Simulation summary

According to r2SCAN+SOC, the (100) surface of BaCa₂Au₂ [I4/mmm, #139] (7.2 Å thick film) has a mean density of states in a window of roughly ±0.2 eV centred on E_F of 0.671 states/eV per atom.
At the optB88-vdW level, a 2D slab of TaSiTe [P4/nmm, #129] (3-layer stack) shows a mean density of states in a window of roughly ±0.2 eV centred on E_F of 0.422 states/eV per atom.
At the PBEsol level, the (100) surface of PrCuSb2 [P4/nmm] (6.5 Å film) shows a mean density of states in a window of roughly ±0.2 eV centred on E_F of 2.007 states/eV per atom, a spin polarization near the Fermi level of 71.90 % and a maximum local spin moment of 2.028 μ_B.
At the r2SCAN+rVV10+SOC level, SrPtAs [I4₁md, #109] shows a mean density of states in a window of roughly ±0.2 eV centred on E_F of 0.389 states/eV per atom.
At the WC level, the (110) surface of Sc₂HfGa [P4/mmm, #123] (4.5 Å thick film) shows a mean density of states in a window of roughly ±0.2 eV centred on E_F of 0.967 states/eV per atom.
According to WC, FePt2Zn [P4/mmm] has a mean density of states in a window of roughly ±0.2 eV centred on E_F of 0.480 states/eV per atom, an average Fermi velocity of 5.474 10⁵ m/s, a spin polarization near the Fermi level of -36.73 % and a maximum local spin moment of 2.890 μ_B.
At the r²SCAN level, the (11-20) surface of Sc4InC2S [P-6m2] (8.4 Å film) (remark: doubtful) shows a mean density of states in a window of roughly ±0.2 eV centred on E_F of 0.366 states/eV per atom.
At the PBEsol level, the (100) surface of Pd₇In [I4/mmm, #139] (9.8 Å thick film) shows a mean density of states in a window of roughly ±0.2 eV centred on E_F of 1.310 states/eV per atom.
According to vdW-DF-cx, LaPdCd [P6̄2m, #189] has a mean density of states in a window of roughly ±0.2 eV centred on E_F of 0.684 states/eV per atom.
According to PBEsol+SOC, MnPt₂Al₄ [R3̄m, #166] has a mean density of states in a window of roughly ±0.2 eV centred on E_F of 0.684 states/eV per atom, a maximum local spin moment of 2.045 μ_B and a max. abs. orbital moment on a single atom of 0.055 μ_B.
At the TM level, Pt₂Pd₇ [P3̄1m, #162] shows a mean density of states in a window of roughly ±0.2 eV centred on E_F of 2.079 states/eV per atom.
At the HISS level, the (001) surface of Sc₃GeTe₂ [Fddd, #70] (18.0 Å thick film) shows a mean density of states in a window of roughly ±0.2 eV centred on E_F of 0.346 states/eV per atom.
According to PBEsol, the (112̄0) surface of Ti₃WAl₂C₂ [P3m1, #156] (4.5 Å thick film) has a mean density of states in a window of roughly ±0.2 eV centred on E_F of 0.741 states/eV per atom.
At the MS0 level, the (101) surface of Ti₃Fe₂Al [P4/mmm, #123] (5.6 Å thick film) shows a mean density of states in a window of roughly ±0.2 eV centred on E_F of 0.892 states/eV per atom.
According to HISS, the (11-20) surface of Sn3Ge4C [P3m1] (6.1 Å film) (remark: doubtful) has a mean density of states in a window of roughly ±0.2 eV centred on E_F of 0.175 states/eV per atom.
At the WC level, the (101) surface of V₈W [I4/mmm, #139] (11.3 Å thick film) shows a mean density of states in a window of roughly ±0.2 eV centred on E_F of 1.320 states/eV per atom.
According to optPBE-vdW, AgCuTl₂Cl₆ [I4/mmm, #139] has a mean density of states in a window of roughly ±0.2 eV centred on E_F of 0.198 states/eV per atom.
At the r2SCAN+SOC level, the (010) surface of Zr6IrCu5 [Cmmm] (13.6 Å film) shows a mean density of states in a window of roughly ±0.2 eV centred on E_F of 0.943 states/eV per atom.
At the PBEsol level, the (100) surface of TaPd₂ [Immm, #71] (4.3 Å thick film) shows a mean density of states in a window of roughly ±0.2 eV centred on E_F of 0.959 states/eV per atom.
According to TM, ThCr2Si2-type NdCo₂P₂ has a mean density of states in a window of roughly ±0.2 eV centred on E_F of 0.487 states/eV per atom, a spin polarization near the Fermi level of 27.50 % and a maximum local spin moment of 2.885 μ_B. In the lab, it shows an ordered moment of 2.78 μB (for Nd, 2 K, neutron powder diffraction).
At the PBEsol level, the (001) surface of IrRh₈ [I4/mmm, #139] (7.6 Å thick film) shows a mean density of states in a window of roughly ±0.2 eV centred on E_F of 1.861 states/eV per atom.
At the LDA level, the (112̄0) surface of Zr₂CS MAX phase (8.5 Å thick film) shows a mean density of states in a window of roughly ±0.2 eV centred on E_F of 0.479 states/eV per atom.
According to PBEsol+SOC, SrRh₂Sn₂ [I4/mmm, #139] has a mean density of states in a window of roughly ±0.2 eV centred on E_F of 0.441 states/eV per atom.
According to r²SCAN, a (010) film of Pt5In (about 8 Å thick ({110} on the underlying cubic axes), with Rh for the outermost Pt) has a mean density of states in a window of roughly ±0.2 eV centred on E_F of 0.868 states/eV per atom, a spin polarization near the Fermi level of -11.55 % and a maximum local spin moment of 0.880 μ_B.
At the r2SCAN+SOC level, the (001) surface of TiTa₅W₆ [Immm, #71] (6.8 Å thick film) shows a mean density of states in a window of roughly ±0.2 eV centred on E_F of 1.007 states/eV per atom.
According to PBEsol, LaIrIn₂ [Cmcm, #63] has a mean density of states in a window of roughly ±0.2 eV centred on E_F of 0.520 states/eV per atom.
According to PBEsol, the (001) surface of NbRuP [Pnma, #62] (14.3 Å thick film) has a mean density of states in a window of roughly ±0.2 eV centred on E_F of 0.607 states/eV per atom.
At the HSE06 level, the (001) surface of BaPt₄B₄ [I4/m, #87] (7.0 Å thick film) (remark: doubtful: the cells may differ in a second way, such as a distortion that only some of them made, so their differences needn't come from the stated change) shows a mean density of states in a window of roughly ±0.2 eV centred on E_F of 0.130 states/eV per atom.
According to rev-vdW-DF2, the (010) surface of HfNiP [Pnma, #62] (5.5 Å thick film) has a mean density of states in a window of roughly ±0.2 eV centred on E_F of 0.813 states/eV per atom.
According to HSE06, the (110) surface of ScZr4N5 [I4/m] (10.1 Å film) has a mean density of states in a window of roughly ±0.2 eV centred on E_F of 0.280 states/eV per atom.
According to LDA, Rh₄PtGa₅ [P4/mmm, #123] has a mean density of states in a window of roughly ±0.2 eV centred on E_F of 0.367 states/eV per atom.
At the r2SCAN+SOC level, the (0001) surface of Mg2In7 [P-31m] (14.6 Å film) (remark: doubtful: the k-mesh, or the interpolation on it, may be too coarse) shows a mean density of states in a window of roughly ±0.2 eV centred on E_F of 0.396 states/eV per atom.